Computed values

* ordered Zn0.25Hg0.75Se [P-43m, cubic]: r²SCAN bulk modulus 53 GPa
* Hf5Al2C3 [R-3m, rhombohedral]: SevenNet-l3i5 (machine-learned potential) bulk modulus 141 GPa
* Sr3Ti2SnO9 [P4/mmm]: rigid-ion Morse (force field) bulk modulus 163 GPa
* Si: DFT-LDA bulk modulus 93 GPa; vs experiment: bulk modulus 100 GPa (single crystal, 298 K, from single-crystal elastic constants)
* Ga2Al2N3P [Pm]: PET-OMAD-S (machine-learned potential) bulk modulus 143 GPa
* Zr3Sn3N8 [P-6]: GGA-PBE bulk modulus 106 GPa
* Pd3Ir2NiSi3 [Pm, monoclinic]: SevenNet-l3i5 (machine-learned potential) bulk modulus 204 GPa
* wurtzite AgBr [P63mc, hexagonal]: GGA-PBEsol bulk modulus 37 GPa; vs experiment: AgBr (Fm-3m): bulk modulus 43.81 GPa (195 K)